Calculated properties

beta-quartz SiO2, +3% (10-10) biaxial strain, out-of-plane dimension fixed by MACE-MPA-0 (machine-learned potential) (remark: without LO-TO splitting) -> highest Γ-point phonon frequency 1102 cm^-1; vs experiment: unstrained SiO2 (rutile (stishovite), P42/mnm): highest zone-centre phonon = 967 cm⁻¹ (Raman scattering)
ZnHgTe2 (P3m1) by PET-MAD-S 1.6 (machine-learned potential) -> K0 42 GPa
K2TaNbO6 (#225), at a pressure of 2.5 GPa by DFT-LDA -> lowest Γ-point phonon frequency excluding acoustic modes (imaginary reported as negative) 51.60 cm^-1, one-third of the trace of the high-frequency dielectric tensor 5.923, zero-frequency electronic refractive index (directional average) 2.434, optical anisotropy Δn (ne − no) 0.000; vs experiment: KTa0.5Nb0.5O3 (alloy): refractive index = 2.275 (film, at 488 nm)
rock-salt InN by MACE-MPA-0 (machine-learned potential) (remark: without LO-TO splitting) -> highest Γ-point phonon frequency 212 cm^-1; vs experiment: InN (F-43m): highest zone-centre phonon = 457 cm⁻¹ (film, Raman scattering)
RhCoAl2 (#12) by PW91 (remark: not the ground state) -> heat of formation -0.47 eV/atom
MgGeSb2 (#160), constrained to the MgSnSb2 lattice by r2SCAN meta-GGA -> calculated energy gap 0.00 eV
NbSiC2 (#156), ordered P3m1 structure with 25% unlike-atom pairs by DFT (PBEsol) -> cell volume per atom 12.1 Å3/atom
SnSi5C6 (#156), +0.8% strain applied along the [0001] axis by PBE0@PBE -> calculated energy gap 2.26 eV
IrNi3GeSi3 (Pm), -0.75% biaxial strain in the (001) plane by revPBE -> DOS near EF (about ±0.2 eV) 0.276 states/eV per atom
hcp Ag (P63/mmc) by GFN1-xTB (tight binding) -> lowest Γ-point phonon frequency excluding acoustic modes (imaginary reported as negative) 65.80 cm^-1
HfZrS2Se2, atomically thin sheet, isotropic in-plane strain of -1% by HSE06@PBE -> IP 6.21 eV
Al2NP (#156), +2% (0001) biaxial strain, out-of-plane dimension fixed by PET-OMat-S (machine-learned potential) -> lowest Γ-point phonon frequency excluding acoustic modes (imaginary reported as negative) 141.4 cm^-1
NbWSi4 (Amm2) by DFT (PBEsol) -> DOS near EF (about ±0.2 eV) 0.579 states/eV per atom
WC-type NbN (#187) by DFT (PBEsol) -> DOS near EF (about ±0.2 eV) 0.119 states/eV per atom
WCo2Al (#225), ↑↓↑↓ spin stacking of (001) planes by DFT (PBE) -> total magnetic moment per atom 0.00 μB/atom
B2 ZrRu (Pm-3m), at 3 GPa by DFT (PBEsol) -> DOS near EF (about ±0.2 eV) 0.296 states/eV per atom, Fermi-surface average of vF 6.486 10⁵ m/s, Drude plasma energy ħω_p averaged over directions 5.062 eV, orientationally averaged ρλ figure of merit 15.28 10⁻¹⁶ Ω m²
YSc2InN4 (#119), +1.5% (001) biaxial strain, out-of-plane dimension fixed by HSEsol -> calculated direct band gap 1.799 eV
Cs2YAsSe (#187) by PBEsol+SOC -> calculated energy gap 0.00 eV
SnGe (R-3m), +0.75% uniaxial strain along [11-20] by PBE+SOC -> DOS near EF (about ±0.2 eV) 0.044 states/eV per atom
rutile HfO2 (P42/mnm) by DFT (PBEsol) (remark: without LO-TO splitting) -> highest Γ-point phonon frequency 799 cm^-1; vs experiment: HfO2 (P21/c): highest zone-centre phonon = 773 cm⁻¹ (Raman scattering)
CdZn3S2Se2 (#156), at a pressure of 2 GPa by DFT (PBE) (remark: doubtful) -> ε(0) 10.1
Ti2ZrNbGe2Si6 (#21) by PW91 -> DOS near EF (about ±0.4 eV) 0.295 states/eV per atom
Si7C (#215) by DFT-LDA -> cell volume per atom 16.9 Å3/atom
TaS2, atomically thin sheet by r2SCAN meta-GGA -> electron work function 5.16 eV
half-Heusler LiZnAs (#216) by DFT-LDA -> G_Hill 47.44 GPa, VRH Young's modulus 114.9 GPa, elastic tensor component C11 118.5 GPa, elastic tensor component C12 40.07 GPa, elastic tensor component C44 53.89 GPa
Mg3Se2Te (#186) by PET-OMAD-S+D3(BJ) (machine-learned potential) -> heat of formation -1.02 eV/atom
FeCo4 (#139) by DFT (PBE) -> DOS near EF (about ±0.2 eV) 0.904 states/eV per atom, spin polarization near the Fermi level -62.56 %, max. atomic spin moment ms 2.519 μ_B
Mg3Zn5SSe7 (Pm), +3% biaxial strain in the (010) plane by TPSS -> CBM effective mass 0.14 m_e
wolframite-type MgWO4, -1% biaxial strain parallel to (010) by DFT (PBEsol) -> strain energy 2.053 meV per atom, direction-averaged in-plane stress σip (positive for tension) -2.737 GPa
w-BN (P63mc) by HSEsol -> calculated energy gap 6.44 eV; vs experiment: BN (h-BN, P63/mmc): band gap = 6.1 eV
ordered Ge0.875Si0.125 (#38) by HSE06 hybrid DFT -> calculated energy gap 0.53 eV
KNaSn7 (#156) by PET-OMat-S (machine-learned potential) -> G_Hill 5.61 GPa, VRH Young's modulus 15.84 GPa, elastic tensor component C11 39.94 GPa, elastic tensor component C12 27.18 GPa, elastic tensor component C13 24.49 GPa, elastic tensor component C33 38.48 GPa